At the PBE0@PBE level, LuGaPAs (#25) ((010)-plane biaxial strain: +1.6%) shows a theoretical smallest direct gap of 2.175 eV.
According to GGA-PBEsol, Na3Li2F5 (#166) has a lattice constant a of 3.094 Å, a lattice constant c of 38.37 Å, a density of 2.786 g/cm³, a mean distance to the nearest neighbour of 2.168 Å, a shortest distance from Li to its first shell of neighbours of 2.105 Å and a longest distance from Li to its first shell of neighbours of 2.105 Å.
According to PBE+D3(BJ), InLiO (#123) (+1.6% biaxial strain in (110), no Poisson relaxation) has a density of states within about 0.2 eV of the Fermi level of 0.144 states/eV per atom.
According to GGA-PBE, lithium manganese phosphate (#62) ((001)-plane biaxial strain: -2.4%) has a lattice constant a of 10.28 Å, a lattice constant b of 6.004 Å, a lattice constant c of 4.848 Å, a density of 3.481 g/cm³, a mean distance to the nearest neighbour of 1.709 Å and a shortest distance from P to its first shell of neighbours of 1.535 Å. Experiment gives LiMnPO4 (olivine, Pnma) a = 10.456 Å (powder XRD, on the paper's own axes). Experiment gives unstrained LiMnPO4 (Pnma) a density of 3.4 g/cm³ (theoretical (crystallographic) density).
According to LDA, a two-dimensional crystal of ScTeCl (+1.2% in-plane uniaxial strain perpendicular to the shortest lattice vector) has an energy relative to the unstrained cell of 0.082 meV/atom and a uniaxial stress, positive in tension of 0.060 N/m.
According to GW (G0W0 from PBE), SnSiO4 (#65) ((100)-plane biaxial strain: +1.6%) has a theoretical band gap of 3.32 eV.
According to HSE06@PBE, Ge2SeTe (P21/m) (+1.2% shear strain between [010] and [100]) has a theoretical smallest direct gap of 0.523 eV.
At the MS2 level, NbMoCSi (R3m) (-3.6% biaxial strain in the (11-20) plane) shows a density of states within about 0.2 eV of the Fermi level of 0.721 states/eV per atom and a mean Fermi velocity of 3.810 10⁵ m/s.
According to r2SCAN+rVV10, Sn2SbVO6 (#38) has a theoretical band gap of 1.26 eV.
According to GGA-PBE, Pb2GeSiO8 (Pmmm) (on the lattice of Sn2GeSiO8) (remark: doubtful: the gap is so narrow that the bands may be crossed or inverted) has a theoretical smallest direct gap of 0.122 eV.
According to MACE-MPA-0 (machine-learned potential), MgZnSi2O6 (#8) has a formation energy of -2.38 eV/atom.
According to revTPSS, GeSiO4 (#150) (remark: doubtful: it includes the strain energy of another functional's geometry) has a formation energy of -2.14 eV/atom.
According to GGA-PBE, a two-dimensional crystal of LiCuBr2 (+0.5% in-plane uniaxial strain perpendicular to the shortest lattice vector) has an energy relative to the unstrained cell of 0.033 meV/atom and a uniaxial stress, positive in tension of 0.079 N/m.
According to PET-OMAD-S (machine-learned potential), Ti5CN4 (R-3m) (-1% biaxial strain in the (0001) plane) has an energy relative to the unstrained cell of 2.984 meV/atom and a mean in-plane stress, positive in tension of -5.142 GPa.
According to GGA-PBEsol, potassium tetrafluoroaluminate (#119) (under +1.5% shear between [100] and [001]) has a theoretical band gap of 6.39 eV.
At the GGA-PBE level, δ-tungsten mononitride (#187) shows a lattice constant a of 2.866 Å, a lattice constant c of 2.905 Å, a density of 15.89 g/cm³, a mean distance to the nearest neighbour of 2.202 Å, a shortest distance from W to its first shell of neighbours of 2.202 Å and a longest distance from W to its first shell of neighbours of 2.202 Å. In experiments on WN (P-6m2), a = 2.893, c = 2.826 Å (delta, hexagonal) and the density is 15940 kg/m³ (hexagonal).
According to vdW-DF-cx, nickel phosphorus trisulfide (#12) (uniaxial [100] strain of +2%) (remark: not the ground state) has a density of states within about 0.2 eV of the Fermi level of 0.637 states/eV per atom, a spin polarisation near the Fermi level of 6.01 % and a largest spin moment on one atom of 0.847 μB. Experimentally, unstrained NiPS3 (monoclinic layered honeycomb, C2/m) has an ordered moment of 1.05 μB (for Ni, quoted from earlier experiment).
At the GGA-PBE level, Nb2CN (#129) (uniaxial [001] strain of +3%) shows a volume of 11.3 Å³/atom.
According to GGA-PBE, Ni2AlSe2 (#139) (in the unit cell of Ni2TlSe2) has a density of states within about 0.2 eV of the Fermi level of 1.013 states/eV per atom, a Drude plasma energy (mean over directions) of 3.799 eV, a Drude plasma energy (in the basal plane) of 4.216 eV, a Drude plasma energy (along c) of 2.783 eV, a resistivity times mean free path, ρλ (mean over directions) of 12.17 10⁻¹⁶ Ω m² and a resistivity times mean free path, ρλ (in the basal plane) of 10.07 10⁻¹⁶ Ω m².
According to SevenNet-l3i5 (machine-learned potential), MgMn3S4 (#164) (P = 1.5 GPa) has a volume of 16.7 Å³/atom.
According to MS2, CuAu-ordered GaAlAs2 (#115) (remark: doubtful: it includes the strain energy of another functional's geometry) has an energy relative to the Pmc21 structure of -8.51 meV/atom.
At the PET-MAD-S 1.6 (machine-learned potential) level, CsCl-type cesium auride shows a volume of 38.5 Å³/atom. As measured, it has a volume of 38.60 Å³/atom (293 K, diffraction).
According to GGA-PBE, Heusler LiAg2Sn has an elastic constant C44 of 37.28 GPa and a Poisson's ratio (Hill average) of 0.372.
At the PET-OMAD-S (machine-learned potential) level, lead selenide (#225) (in the unit cell of PbS) shows a bulk modulus of 77 GPa. As measured, unstrained PbSe (cubic, Fm-3m) has a bulk modulus of 47.7 GPa (from single-crystal elastic constants).
According to PBEsol+D3(BJ), Janus SnSSe ((0001)-plane biaxial strain: +0.5%) has a mean electron effective mass of 0.26 m_e.
According to MACE-MPA-0 (machine-learned potential), PbSi7 (#6) has a formation energy of 0.16 eV/atom.
According to GGA-PBE, PZT 50/50 (#38) (remark: doubtful) has a mean electron effective mass of 0.52 m_e.
According to r²SCAN, Ti3Ta3Al2C4 (P3m1) has a volume of 13.0 Å³/atom.
At the GW (G0W0 from PBEsol) level, Sn2S3Se (Pm) (+3% biaxial strain in the (100) plane) shows a theoretical smallest direct gap of 1.176 eV.
At the GGA-PBEsol level, InAlAsSb (#25) (uniaxial [001] strain of +3.6%) shows a longest distance from In to its first shell of neighbours of 2.790 Å and a mean transverse strain of -1.156 %.
According to GGA-PBEsol, CoCu2Al (#166) has a volume of 12.0 Å³/atom.
According to LDA, HfMoTe4 (#31) (remark: doubtful: it includes the strain energy of another functional's geometry) has a formation energy of -0.44 eV/atom.